{"formula": "cubic AlLaO3", "observed": "AlLaO3 (R-3c): band gap 5.6 eV (single crystal, optical measurement)", "xc": "GW (G0W0 from PBEsol)", "calculated lowest direct band-gap energy E_dir [eV]": 5.030}
{"formula": "O2Zr", "sg": "Pca21", "observed": "O2Zr (monoclinic, P21/c): smallest direct gap 5.3 eV (electron energy loss spectroscopy)", "xc": "HSE06@PBE", "calculated lowest direct band-gap energy E_dir [eV]": 6.017}
{"formula": "GaIn5Se6", "case": "sheet", "xc": "r2SCAN", "calculated lowest direct band-gap energy E_dir [eV]": 1.997}
{"formula": "alpha-Al2O3", "sg": "R-3c", "observed": "band gap 8.8 eV (α, direct)", "xc": "PBE+D3(BJ)", "calculated lowest direct band-gap energy E_dir [eV]": 6.179}
{"formula": "GaInP2", "sg": "P3m1", "case": "+1.8% shear strain between [1-100] and [11-20]", "observed": "unstrained Ga0.5In0.5P (alloy, F-43m): band gap 1.98 eV", "xc": "GW (G0W0 from PBEsol)", "calculated lowest direct band-gap energy E_dir [eV]": 1.293}
{"formula": "PdPtSe4", "sg": "P21/c", "xc": "rev-vdW-DF2", "calculated lowest direct band-gap energy E_dir [eV]": 0.419}
{"formula": "As2O3", "sg": "P-3m1", "observed": "As2O3 (monoclinic, P21/c): band gap 4.0 eV", "xc": "revPBE", "calculated lowest direct band-gap energy E_dir [eV]": 1.666}
{"formula": "ZnSe", "sg": "P63mc", "case": "on the lattice of ZnS", "observed": "unstrained ZnSe (wurtzite, P63mc): band gap 2.8 eV (0 K, direct)", "xc": "PBE+D3(BJ)", "calculated lowest direct band-gap energy E_dir [eV]": 2.024}
{"formula": "BiGeSbTe4", "case": "sheet", "xc": "PBEsol", "calculated lowest direct band-gap energy E_dir [eV]": 0.513}
{"formula": "sulvanite-type Cu3TaS4", "sg": "P-43m", "case": "on the lattice of Cu3TaSe4", "xc": "HSEsol", "calculated lowest direct band-gap energy E_dir [eV]": 3.473}
{"formula": "HfPtS4", "sg": "P2/m", "case": "+2.4% biaxial strain in the (100) plane", "xc": "LAK", "calculated lowest direct band-gap energy E_dir [eV]": 1.356}
{"formula": "O6PbSr2Zr", "sg": "Fm-3m", "xc": "SCAN", "calculated lowest direct band-gap energy E_dir [eV]": 3.207}